Computed values

[PBEsol] CoNi3Si8 in #65, +1.5% uniaxial strain along [010]: largest Co–ligand distance in the first coordination shell = 2.302 angstrom, mean lateral strain ε_lat = -0.516 %
[r²SCAN+rVV10] ZrSi3C4 in #156: electron effective mass = 1.18 m_e
[PBE] HfGeO4 in #88, -1.5% uniaxial strain along [100], other dimensions held: strain energy per atom = 3.338 meV per atom, uniaxial stress (tension positive) = -6.290 GPa
[PBE] Ag4CTe6O in #189: enthalpy of formation = 0.22 eV per atom
[EAM (force field)] W4Mo3 in #12, +1.5% uniaxial strain along [001]: average volume per atom = 16.0 Å³ per atom
[r2SCAN] PtNiSi in #216: mean density of states in a window of roughly ±0.2 eV centred on EF = 0.578 states/eV per atom, average electron speed at the Fermi level = 7.079 10⁵ m/s
[PBE] CoCu3Al3 in Imm2, +2.25% biaxial strain in the (100) plane, other dimensions held: mean density of states in a window of roughly ±0.2 eV centred on EF = 0.399 states/eV per atom
[r²SCAN+rVV10] InGaS2, sheet: electron effective mass = 0.24 m_e
[PET-OMat-S (machine-learned potential)] Cu2NiSn in #6, +3% shear strain between [001] and [010]: strain energy per atom = 1.935 meV per atom, shear stress component = 1.443 GPa
[LAK] cubic CsPbBr3, +1.5% uniaxial strain along [110]: average volume per atom = 43.1 Å³ per atom [lab value: unstrained CsPbBr3 (Pm-3m): volume 40.45 Å³/atom (diffraction)]
[PBEsol] GeSi2 in #12, -3% biaxial strain in the (001) plane: average volume per atom = 20.0 Å³ per atom
[r2SCAN] KNi2ZnF7 in #74: largest local magnetic moment (spin contribution) = 1.760 Bohr magnetons
[PET-OMat-S (machine-learned potential)] Ba2CuWO6 in #139: average volume per atom = 14.0 Å³ per atom [lab value: Ba2CuWO6 (I4/m): volume 13.37 Å³/atom (diffraction)]
[PBE] MnPdPtNi in #47, at 16 GPa: density of states at the Fermi level = 0.869 states/eV per atom, average electron speed at the Fermi level = 3.295 10⁵ m/s, spin polarisation near the Fermi level = 6.56 %, largest local magnetic moment (spin contribution) = 3.483 Bohr magnetons
[PBE+D3(BJ)] ordered PtS0.5Se1.5 in #8, +0.8% biaxial strain in the (100) plane: largest S–ligand distance in the first coordination shell = 2.443 angstrom, strain component in the direction normal to (100) = -1.119 %
[PBE] Ba2BiNbO6 in #123: lattice parameter a = 4.324 angstrom, c = 8.645 angstrom, density ρ = 6.908 g/cc, mean nearest-neighbour distance = 2.265 angstrom
[MACE-MPA-0 (machine-learned potential)] Pb2HfZrO6 in #123: average volume per atom = 14.6 Å³ per atom
[HSE03] Th2N2Te in #139: calculated energy gap = 2.21 eV
[SevenNet-0 (machine-learned potential)] ordered Sc0.8In0.2N in #166 (remark: without LO-TO splitting): top zone-centre optical mode = 634 cm^-1
[PBE] BaSrHfTiO6 in #216: electron effective mass = 0.67 m_e
[PBE] HfSnSi2O8 in #119: electron effective mass = 0.43 m_e
[LDA] 1T-MoS2 in P-3m1: average volume per atom = 16.4 Å³ per atom [lab value: MoS2 (R3m): volume 17.73 Å³/atom (diffraction)]
[GFN1-xTB (tight binding)] PbSi5C6 in #156: average volume per atom = 12.2 Å³ per atom
[PBE+D3(BJ)] Mg2Zn2TeSe3 in #42, -1.5% biaxial strain in the (001) plane: calculated lowest direct bandgap = 1.697 eV
[PBE+D3] GaN, nanosheet: electron affinity = 3.43 eV
[PBE] Zr2InC MAX phase in #194: enthalpy of formation = -0.76 eV per atom
[r²SCAN+D3(BJ)] BiSbTe3 in P21/m: calculated energy gap = 0.50 eV
[PBEsol] Fe5Co4Pt in #123: net magnetic moment μ = 2.12 μB per atom
[PBEsol] Ta3CB2 in #38: mean density of states in a window of roughly ±0.4 eV centred on EF = 0.399 states/eV per atom
[r2SCAN] GeBi3SbS7 in #156 (remark: doubtful): direction-averaged hole mass mh (harmonic mean) = 0.435 m_e
[optB88-vdW] ReB2 in P63/mmc, at 8 GPa: mean density of states in a window of roughly ±0.4 eV centred on EF = 0.355 states/eV per atom
[PBE] K2BiSbO6 in #146, -4.5% biaxial strain in the (10-10) plane, other dimensions held: mean nearest-neighbour distance = 2.128 angstrom, min. Bi–1NN distance = 2.101 angstrom, largest Bi–ligand distance in the first coordination shell = 2.152 angstrom